Calculated properties

| Compound | Symmetry | System | Theory | Remark | Result | measured |
|---|---|---|---|---|---|---|
| tantalum tungsten silicide (TaW2Si6) | C2/m, #12 | (100)-oriented surface, slab thickness = 15.8 Å | r2SCAN | - | E_vac − EF 4.38 eV | - |
| theta-Al2Cu | I4/mcm | (101) surface, 9.4 Å film | rVV10 | doubtful: it includes the strain energy of another functional's geometry | surface formation energy 1.18 J m⁻² | - |
| SiGe3N4O2 | P1, #1 | - | PBEsol | - | volume per atom 13.3 A^3/atom | - |
| indium sulfide (In2S3) | R-3c, #167 | (0001)-oriented surface, slab thickness = 8.8 Å | PBE | doubtful: it includes the strain energy of another functional's geometry | surface formation energy 0.05 J m⁻² | - |
| lithium actinium mercury germanide (LiAc4HgGe2) | R-3m, #166 | substitutional barium on the actinium site (Ba_Ac) (8-fold site), doped with 25% barium | PBEsol | - | near-Fermi-level density of states (DOS, window half-width ≈ 0.4 eV) 0.770 states/eV per atom | - |
| niobium sulfide (NbS) | P-6m2, #187 | (11-20)-oriented surface, slab thickness = 6.5 Å | r2SCAN | - | near-Fermi-level density of states (DOS, window half-width ≈ 0.2 eV) 0.559 states/eV per atom | - |
| zirconium titanium nitride (ZrTi2N3) | Immm, #71 | (001)-oriented surface, slab thickness = 18.4 Å | r2SCAN | - | E_vac − EF 3.22 eV | - |
| cubic SnSrO3 | Pm-3m, #221 | - | PET-OMAD-S+D3(BJ) (machine-learned potential) | - | bulk modulus B 159 GPa | - |
| Ga3SbS4 | I4/mmm, #139 | - | PBE | - | shear modulus (VRH average) 22.54 GPa; E_Hill 60.14 GPa; elastic tensor component C11 102.2 GPa; elastic tensor component C12 44.63 GPa; elastic tensor component C13 39.89 GPa; elastic tensor component C33 92.19 GPa | - |
| Cd3MgS2Se2 | Cm, #8 | - | PBEsol | - | electron band mass 0.12 m_e | - |
| barium zirconium titanium oxide (Ba2ZrTiO6) | Fm-3m, #225 | - | PBEsol | - | calculated band gap 2.30 eV | Ba2ZrTiO6 (alloy, Pm-3m): band gap = 3.3 eV (diffuse reflectance) |
| hafnium zirconium nitride (HfZrN2) | Pmmn, #59 | - | PBE | - | near-Fermi-level density of states (DOS, window half-width ≈ 0.2 eV) 0.241 states/eV per atom; shear modulus (VRH average) 154.7 GPa; E_Hill 385.2 GPa; Poisson's ratio (Voigt–Reuss–Hill average) 0.245; polycrystalline longitudinal sound velocity 6.657 km/s; polycrystalline transverse sound velocity 3.869 km/s | - |
| GeO | P4/nmm, #129 | sheet, layer count 3 | LDA | - | IP 5.14 eV | - |
| vanadium hafnium silicide (V2HfSi) | Fm-3m, #225 | neutral vanadium monovacancy (v_V), 32-atom supercell, referenced to the pure elements | PBEsol | doubtful | formation enthalpy 0.71 eV | - |
| Si2GeSn(11-20) surface | P3m1, #156 | H-passivated thin film, t = 4.1 Å | SevenNet-l3i5 (machine-learned potential) | - | E_surf with the bulk solid and H2 molecules as reference states 0.300 J m⁻² | - |
| barium cobalt manganese germanide (BaCoMnGe2) | Fdd2, #43 | - | SevenNet-0 (machine-learned potential) | - | E_f -0.29 eV/atom | - |
| Th2S3-type Ti2O3(100) surface | Pnma, #62 | slab thickness = 15.8 Å | MACE-MPA-0+D3(BJ) (machine-learned potential) | - | surface formation energy 1.47 J m⁻² | - |
| In4Te2SeS | Cm, #8 | - | r²SCAN+D3(BJ) | - | volume per atom 31.9 A^3/atom | - |
| GaAl5 intermetallic | C2/m, #12 | (100)-oriented surface, slab thickness = 12.0 Å | PBE | doubtful: it includes the strain energy of another functional's geometry | surface formation energy 0.95 J m⁻² | - |
| zinc-blende BiIn(110) surface | - | slab thickness = 9.5 Å | PET-OMat-S (machine-learned potential) | - | surface formation energy 0.24 J m⁻² | - |
| tungsten molybdenum telluride (WMoTe4) | C2/m, #12 | sheet, layer count 2 | HSE06@PBE | - | calculated band gap 1.41 eV | - |
| SnMgSSe(11-20) surface | R3m, #160 | slab thickness = 5.9 Å | PBE | - | IP 4.83 eV | - |
| indium nitride (InN) | - | (10-10)-oriented surface, slab thickness = 9.2 Å | vdW-DF-C09 | doubtful: it includes the strain energy of another functional's geometry | surface formation energy 1.53 J m⁻² | - |
| rutile-type IrO2 | - | neutral oxygen monovacancy (V_O), supercell of 24 atoms | r2SCAN | - | near-Fermi-level density of states (DOS, window half-width ≈ 0.4 eV) 0.476 states/eV per atom | - |